{"formula": "zinc-blende CdTe", "sg": "F-43m", "case": "+2% biaxial strain in the (111) plane", "xc": "r²SCAN", "V/N [Å³ per atom]": 36.1, "experimental value": "unstrained CdTe (F-43m): volume 34.01 Å³/atom (diffraction)"}
{"formula": "Gd2Ti6Fe8Ge3", "sg": "R-3m", "xc": "PBE+U", "V/N [Å³ per atom]": 15.2}
{"formula": "Sc2GaAl3N6", "sg": "Cm", "case": "ε_biax = -1% in the (100) plane", "xc": "PBE", "V/N [Å³ per atom]": 9.7}
{"formula": "PbSi9", "sg": "I-4m2", "xc": "PW91", "V/N [Å³ per atom]": 22.5}
{"formula": "Mo2Co2NiSi4", "sg": "P3m1", "xc": "PBEsol", "V/N [Å³ per atom]": 13.4}
{"formula": "InAl4BN6", "sg": "P3m1", "xc": "LDA", "V/N [Å³ per atom]": 10.3}
{"formula": "Hf2GeSiO8", "sg": "P3m1", "xc": "MACE-MPA-0 (machine-learned potential)", "V/N [Å³ per atom]": 24.2}
{"formula": "WHfSi2O8", "sg": "Imm2", "xc": "SevenNet-0+D3(BJ) (machine-learned potential)", "V/N [Å³ per atom]": 10.1}
{"formula": "MnO (manganous oxide)", "sg": "R-3m", "case": "ε_biax = -2% in the (0001) plane", "xc": "PET-OMat-S (machine-learned potential)", "V/N [Å³ per atom]": 11.2, "experimental value": "unstrained MnO (Fm-3m): volume 10.97 Å³/atom (diffraction)"}
{"formula": "BaSrTi2O6 (BST 50/50)", "sg": "P4mm", "xc": "PBEsol", "V/N [Å³ per atom]": 12.3}
{"formula": "ZrMoO2", "sg": "P-6", "xc": "PBE", "V/N [Å³ per atom]": 12.1}
{"formula": "CdZnS2", "sg": "P3m1", "xc": "LDA", "V/N [Å³ per atom]": 21.0}
{"formula": "LiAlSn2O6", "sg": "R3", "case": "ε_biax = +2.4% in the (0001) plane", "xc": "PBEsol", "V/N [Å³ per atom]": 11.0}
{"formula": "CdCl2-type nickelous chloride", "case": "pressurized to 3 GPa", "xc": "LDA", "V/N [Å³ per atom]": 16.8, "experimental value": "NiCl2 (R-3m) at ambient pressure: volume 20.31 Å³/atom (diffraction)"}
{"formula": "WC (tungsten monocarbide)", "sg": "F-43m", "xc": "SevenNet-l3i5 (machine-learned potential)", "V/N [Å³ per atom]": 13.1, "experimental value": "WC (P-6m2): volume 10.38 Å³/atom (300 K, diffraction)"}
{"formula": "In5PAs4", "sg": "I-4", "xc": "GFN1-xTB (tight binding)", "V/N [Å³ per atom]": 27.8}